Computed values

1. IrSbTe(100) surface (Pca21), 6.4 Å thick film: GGA-PBE (remark: doubtful: it includes the strain energy of another functional's geometry) E_surf 0.9 J m⁻²
2. CdS (P63/mmc), (11-20) surface, 7.6 Å film: r2SCAN+D3(BJ) conduction band minimum below the vacuum level 4.5 eV [lab value: CdS (P63mc): electron affinity = 4.66 eV (photoemission ionisation energy minus band gap)]
3. Sn4PbS3Te2 (R3m), (11-20) surface, 8.6 Å film: PW91 ionization potential 4.5 eV
4. Sn14GeC (F-43m): GGA-PBE ΔEf 0.2 eV/atom
5. ordered Cd0.5Zn0.5O(11-20) surface (R3m), 10.0 Å thick film: PBE+D3 ionization potential 5.6 eV
6. N2NbV(11-20) surface (P-6m2), 5.7 Å thick film: GGA-PBEsol mean nearest-neighbour distance 1.988 Å, extent of the slab's atomic coordinates along the surface normal 4.248 Å, min. internuclear distance 1.895 Å
7. rock-salt magnesium sulphide, neutral S vacancy, supercell size: 32 atoms, chemical potential limit: S-rich: GGA-PBE formation energy E_f 4.2 eV
8. TiW3 (Fm-3m): GGA-PBE (remark: doubtful: it includes the strain energy of another functional's geometry) alloy formation energy referenced to the Im-3m phases of tungsten and titanium -90.30 meV atom⁻¹
9. lanthanum yttrium oxide(11-20) surface (P-3m1), 5.6 Å thick film: GGA-PBE (remark: doubtful: the cell's symmetry or starting geometry may have kept it from a lower structure) conduction band minimum below the vacuum level 1.4 eV
10. IGZO (R3m), Si at the Ga position, sublattice concentration 1/4: GGA-PBEsol unit cell dimension a 3.314 Å, cell parameter along the c axis 25.62 Å, ⟨d⟩ from the doped site to its 5 NNs 1.764 Å, change in average atomic volume -0.365 %
11. AlAs3GaIn(100) surface (Imm2), 4.1 Å thick film: PBEsol+D3 ionization potential 5.2 eV
12. ordered ZrSnS3.5Se0.5 (P3m1), Sb at the Sn position (site 1 of 2), 25% Sb doping: GGA-PBE (remark: doubtful) net spin magnetic moment per cell 0.225 μB, highest spin moment of any atom 0.055 μB